Calculated properties

NiSbY in F-43m by r2SCAN meta-GGA -> mean atomic volume 21.1 Å³ per atom [lab value: volume = 20.96 Å³/atom (diffraction)]